Simulation summary

According to DFT-r2SCAN, monoclinic CsTlIn2Br4 (P2/m) has a volume of 39.7 Å³/atom.
At the PET-OMat-S (machine-learned potential) level, D022 NbAl3 (uniaxially strained by -1.5% along [100]) shows a volume of 15.9 Å³/atom.
According to rVV10, triclinic NBrCl (P-1) has a volume of 26.5 Å³/atom.
According to vdW-DF-C09, trigonal CaLaIr (P3m1) has a volume of 30.3 Å³/atom.
At the OFR2 level, rhombohedral LiAgTa2O6 (R3) shows a volume of 11.4 Å³/atom.
At the DFT-HSE06 level, tetragonal Pt2CoAl3 (P4/mmm) (uniaxially strained by -0.75% along [110]) shows a volume of 13.2 Å³/atom.
According to DFT-PBEsol, monoclinic Mg2ZnS3 (Cc) has a volume of 21.4 Å³/atom.
At the AM05 level, Mg2ZnTe3 (P-3m1) shows a volume of 25.0 Å³/atom.
At the PET-MAD-S 1.6 (machine-learned potential) level, SnPtSe4 (Imma) shows a volume of 25.8 Å³/atom.
Experimentally, IrPb (P63/mmc) has a volume of 19.21 Å³/atom (diffraction). According to AM05, orthorhombic IrPb (Cmcm) has a volume of 20.5 Å³/atom.
At the PBEsol+D3 level, tetragonal ordered MgSe0.2Te0.8 (I-4m2) shows a volume of 31.6 Å³/atom.
According to r2SCAN-L, tetragonal MgCaTe2 (P4/mmm) has a volume of 29.3 Å³/atom.
According to DFT-PBEsol, tetragonal K2GeCl6 (I4/m) has a volume of 25.6 Å³/atom.
At the DFT-r2SCAN level, rhombohedral ZnHgSi2O6 (R3) shows a volume of 9.0 Å³/atom.
According to DFT-HSE06, rhombohedral SrAlGaB2O7 (R3) (+1.5% (0001) biaxial strain) has a volume of 14.6 Å³/atom.
At the DFT-r2SCAN level, cubic NbOsP (F-43m) shows a volume of 16.9 Å³/atom.
At the DFT-r2SCAN level, rhombohedral SnGe2C (R3m) (pressurized to 4 GPa) shows a volume of 18.6 Å³/atom.
According to DFT-PBEsol, MgSc2In (Fm-3m) has a volume of 21.7 Å³/atom.
At the DFT-HSE06 level, L12 CrNi3 (remark: doubtful: the cell isn't fully relaxed) shows a volume of 11.5 Å³/atom.
At the AM05 level, rhombohedral Zr2CO (R-3m) (uniaxially strained by +1% along [0001]) shows a volume of 12.4 Å³/atom.
In experiments on unstrained Ru (P63/mmc), the volume is 13.55 Å³/atom (diffraction). According to AM05, hcp Ru (P63/mmc) (uniaxially strained by +2% along [1-100]) has a volume of 13.3 Å³/atom.
According to DFT-PBEsol, orthorhombic Zr4Mo4Al3Ga (Amm2) (+1.2% (001) biaxial strain) has a volume of 18.0 Å³/atom.
According to DFT-HSE06, MgBeAsH (P3m1) has a volume of 12.9 Å³/atom.
As measured, AgInS2 (I-42d) has a volume of 24.16 Å³/atom (diffraction). At the DFT-PBEsol level, tetragonal AgInS2 shows a volume of 23.9 Å³/atom.